[r²SCAN] HfZrNbAu [P4mm]: V/N = 19.7 Å³/atom
[r²SCAN] Ga3InPd4Ba2 [P-4m2, #115]: V/N = 22.0 Å³/atom
[r²SCAN] Ga2Rh2MgLa [P-3m1, #164]: V/N = 19.0 Å³/atom
[r²SCAN] KPrSe2O8 [P2_1/c, #14]: V/N = 15.0 Å³/atom; vs expt.: volume = 15.09 Å³/atom (diffraction)
[r2SCAN+rVV10] Bi4Au3Pr3 [I-43d, #220]: V/N = 27.0 Å³/atom
[r²SCAN] Li5GaGe2O8 [P21]: V/N = 10.8 Å³/atom
[r2SCAN+rVV10] C7H7AsO4 [P21/c]: V/N = 9.9 Å³/atom
[r²SCAN] Ta2Ru3Pd3 [Pmmm]: V/N = 14.8 Å³/atom
[r²SCAN] Y8Ge5P [I-4]: V/N = 24.3 Å³/atom
[r2SCAN+rVV10] SrCa2F [Fd-3m]: V/N = 36.4 Å³/atom
[r²SCAN] FePS [P2/m]: V/N = 13.4 Å³/atom
[r²SCAN] Sc2Co2Sn2C [C2/m]: V/N = 16.6 Å³/atom
[r²SCAN] RhLa2Ge3 [Pmm2, #25]: V/N = 23.0 Å³/atom
[r²SCAN] Mg3Ba5 [P4/mmm, #123]: V/N = 48.8 Å³/atom
[r²SCAN] Ag2Li2Cl5 [Ima2, #46]: V/N = 23.4 Å³/atom
[r²SCAN] Rh6ScAs4 [P-6m2, #187]: V/N = 15.2 Å³/atom
[r²SCAN] Pu3NdNa4S8 [R-3m, #166]: V/N = 24.0 Å³/atom
[r²SCAN] SrMg5Pt2 [Immm]: V/N = 22.6 Å³/atom
[r²SCAN] La2Ce2O5Se2 [I4/mmm]: V/N = 20.9 Å³/atom
[r²SCAN] IrRh14Mg [P4/mmm, #123]: V/N = 13.8 Å³/atom
[r²SCAN] Ga2Pt9Cr [P4/mmm, #123]: V/N = 14.9 Å³/atom
[r²SCAN] ScCd3Rb2F12 [R-3m, #166]: V/N = 18.8 Å³/atom
[r²SCAN] NaTbP4O12 [P21/c]: V/N = 12.6 Å³/atom; vs expt.: volume = 12.68 Å³/atom (296 K, diffraction)
[r²SCAN] Fe2MnCrN [P4/mmm, #123]: V/N = 11.5 Å³/atom
[r²SCAN] Ca2Mg3Pd [R-3m]: V/N = 24.6 Å³/atom
[r2SCAN+rVV10] AgCaSb2 [P4/nmm, #129]: V/N = 25.1 Å³/atom
[r2SCAN+rVV10] CrCe3Rb3Se8 [R-3m, #166]: V/N = 32.5 Å³/atom
[r²SCAN] Pd3BaSi2 [P6/mmm, #191]: V/N = 18.8 Å³/atom
[r²SCAN] Rh3Sr4O10 [I4/mmm, #139]: V/N = 12.8 Å³/atom
[r2SCAN+rVV10] Np2RbCl6 [P-1, #2]: V/N = 30.7 Å³/atom
[r²SCAN] SrCl2·H2O [Pnma, #62]: V/N = 16.7 Å³/atom
[r²SCAN] YCoGa5 [P4/mmm]: V/N = 16.9 Å³/atom